formula	space group	case	experiment	theory	remark	result
tetragonal iron tin vanadium oxide (FeSnVO6)	P42nm	-	-	PBE+U	-	largest spin moment on one atom 4.300 μB
cubic Dy1 O6 Pb1 Sb1 Sr1	F-43m	-	-	DFT (PBE)	-	formation energy -2.19 eV per atom
calcite-type magnesium carbonate	-	-	highest zone-centre phonon = 1446 cm⁻¹ (single crystal, Raman)	RPBE	without LO-TO splitting	highest zone-center phonon 1405 cm⁻¹
monoclinic ordered Mg0.5Zn0.5WO4	P2	-	-	DFT (PBEsol)	-	formation energy -2.26 eV per atom
rhombohedral bismuth ruthenium oxide (BiRuO3)	R3c	-0.8% biaxial strain in the (0001) plane	-	DFT (PBE)	-	strain normal to the (0001) plane 1.239 %
tetragonal Ba1 Ru2 S1 Sb2	P4/mmm	-	-	PET-OMat-S (machine-learned potential)	-	lowest optical phonon at the zone centre (negative if imaginary) -207.6 cm⁻¹
hexagonal Mo1 Re1 S2 Te2	P-6m2	-	-	PBE+D3(BJ)	-	density of states within about 0.2 eV of the Fermi level 0.358 states/eV per atom
monoclinic Cr2 O2 Se2 Zn1	Cm	no spin	-	DFT (PBEsol)	-	energy relative to the ferromagnetic start 139.0 meV per Cr atom
Mg3SnO4	Cmmm	-	-	PBE+D3(BJ)	-	volume 11.5 Å³ per atom
monoclinic ordered Ge1.5Si1.5N4	C2	-1% biaxial strain in the (010) plane	-	PBE0@PBE	-	calculated band gap 5.27 eV
trigonal As2 Ge2 Te5	P-3m1	-	-	rev-vdW-DF2	-	volume 28.4 Å³ per atom
S	P3221	-0.75% biaxial strain in the (0001) plane	unstrained S (α, orthorhombic, Fddd): density = 2.09 g/cm³ (298 K)	r2SCAN+D3(BJ)	-	lattice constant a 7.480 Å; lattice constant c 4.360 Å; density 2.268 g/cm³; mean distance to the nearest neighbour 2.056 Å; shortest distance from S to its first shell of neighbours 2.053 Å; longest distance from S to its first shell of neighbours 2.064 Å
Cd3InAlO6	R3m	at 10 GPa	-	DFT (PBE)	-	volume 13.7 Å³ per atom
hexagonal hafnium monosilicide (HfSi)	P63/mmc	at 4.5 GPa	HfSi (Pnma) at ambient pressure: volume = 16.97 Å³/atom (diffraction)	DFT (PBE)	-	volume 19.4 Å³ per atom
monoclinic cadmium metastannate (CdSnO3)	C2/m	-	-	DFT (PBEsol)	-	formation energy -1.41 eV per atom
tetragonal ordered Ga0.5Al0.5P	P-4m2	-1.5% uniaxial strain along [100]	-	GFN1-xTB (tight binding)	-	volume 21.8 Å³ per atom
tetragonal ordered AlSb0.5As0.5	P-4m2	-	-	r2SCAN meta-GGA	-	hole mass (harmonic mean over directions) 0.221 m_e
hexagonal Fe-Co-Sn compound FeCoSn2	P6/mmm	-	-	MACE-MPA-0 (machine-learned potential)	-	bulk modulus 122 GPa
β-tin nitride	P63/m	-	-	revPBE	-	formation energy 0.42 eV per atom
9R-barium germanate	R-3m	-	-	MACE-MPA-0 (machine-learned potential)	-	elastic Debye temperature 432.3 K
tetragonal La1 O2 S1 Ti1	P4/mmm	-	-	DFT-LDA	doubtful: it includes the strain energy of another functional's geometry	formation energy -2.81 eV per atom
hexagonal ordered Ta0.5Nb0.5C	P-6m2	P-6m2 order with 100% unlike pairs	-	MACE-MPA-0 (machine-learned potential)	-	energy relative to the P-6m2 order with 33% unlike pairs 6.768 meV/atom
CoNiGe2	Pmc21	-	-	r2SCAN meta-GGA	-	density of states within about 0.2 eV of the Fermi level 0.275 states/eV per atom
tetragonal zirconium ruthenium nitride (ZrRu2N3)	I4/mmm	-	-	rSCAN	-	magnetic moment 0.24 μB per atom